compound; symmetry; system; functional; remark; result; observed
ordered HgGeP0.5As1.5; C2; -0.5% biaxial strain in the (001) plane; GGA-PBEsol; -; atomic volume 24.3 Å3/atom; -
RhTa5; Cmmm; +1% uniaxial strain along [100]; PET-OMAD-S (machine-learned potential); -; atomic volume 16.9 Å3/atom; -
BiZnBaSb; I4/mmm; -; DFT-LDA; -; electronic density of states near the Fermi level (within about 0.2 eV) 0.207 states/eV per atom; -
ordered K0.5Na0.5AlGe; P4mm; at 6 GPa; GGA-PBEsol; -; relative volume change -13.24 %; -
Cd3Se2Te; P3m1; -; HSE06 hybrid DFT; -; calculated VBM–CBM gap 0.96 eV; -
C40 CrSi2; -; +1% uniaxial strain along [11-20]; HSE06 hybrid DFT; -; atomic volume 11.5 Å3/atom; unstrained CrSi2 (P6422): volume = 12.02 Å³/atom (diffraction)
Hf3Se2Te4; P-3m1; -; HSE06+D3(BJ); -; min. optical phonon freq. at Γ (imag. as negative) 24.25 cm⁻¹; -
Nb4TiC4; I4/m; +2% uniaxial strain along [110], other dimensions held; HLE17; -; electronic density of states near the Fermi level (within about 0.2 eV) 0.482 states/eV per atom; -
ordered In0.75Ga0.25Te0.5Se0.5; R3m; -1.2% biaxial strain in the (0001) plane; rev-vdW-DF2; -; "ΔE vs. the undeformed cell 1.967 meV atom⁻¹; average of the two in-plane principal stresses (tension taken as positive) -0.820 GPa"; -
GaCuPdPt; P4mm; -; r2SCAN meta-GGA; -; "single-crystal elastic constant C13 171.1 GPa; single-crystal elastic constant C33 204.2 GPa; single-crystal elastic constant C44 82.18 GPa; ν_VRH 0.367; polycrystalline P-wave velocity 4.457 km/s; transverse elastic wave velocity in the polycrystal 2.042 km/s"; -
Sn2BiNaO6; Cmm2; -; MACE-MPA-0 (machine-learned potential); doubtful; formation energy per atom -1.63 eV per atom; -
Ni4PtCo2; Imm2; -; HSE06 hybrid DFT; -; calculated VBM–CBM gap 0.00 eV; -
NaKRbSb; P-3m1; -; DFT-LDA; -; hole effective mass (harmonic mean over directions) 0.666 mₑ; -
KSb; P21/c; -; GGA-PBEsol; -; hole effective mass (harmonic mean over directions) 1.340 mₑ; -
Ga13P2; R-3m; -; r2SCAN meta-GGA; -; atomic volume 22.8 Å3/atom; -
Sr2PI; R-3m; -; RPA@r²SCAN; -; formation energy per atom -1.72 eV per atom; -
CuCo3W2; R-3m; on the lattice of Nb2Co3Cu; GGA-PBEsol; -; K0 223 GPa; -
YSb2; P4/nmm; -; GGA-PBEsol; -; "density ρ 6.898 g/cm3; avg. NN distance rNN 3.087 Å; a-axis length 4.182 Å; lattice parameter c 9.152 Å; avg. NN distance at the Y site (9 neighbors) 3.183 Å"; -
BiAuCs2; Cmcm; +1.5% biaxial strain in the (100) plane; HSE06 hybrid DFT; -; atomic volume 46.4 Å3/atom; -
Cd2SeTe; P3m1; +1% biaxial strain in the (11-20) plane; HSE06 hybrid DFT; -; atomic volume 32.4 Å3/atom; -
Al2Ir; Fm-3m; +1% uniaxial strain along [111]; HSE06 hybrid DFT; -; "electronic density of states near the Fermi level (within about 0.2 eV) 0.356 states/eV per atom; average electron speed at the Fermi level 10.12 10⁵ m/s"; -
Y2SrS4; P2/m; -; GGA-PBEsol; -; calculated VBM–CBM gap 1.43 eV; Y2SrS4 (orthorhombic, Pnma): band gap = 3.1 eV
stannite-type HgCu2GeS4; -; -; PET-OMat-S (machine-learned potential); -; atomic volume 20.4 Å3/atom; volume = 19.84 Å³/atom (diffraction)
CSe2; Pa-3; at 2 GPa; rVV10; -; atomic volume 25.3 Å3/atom; -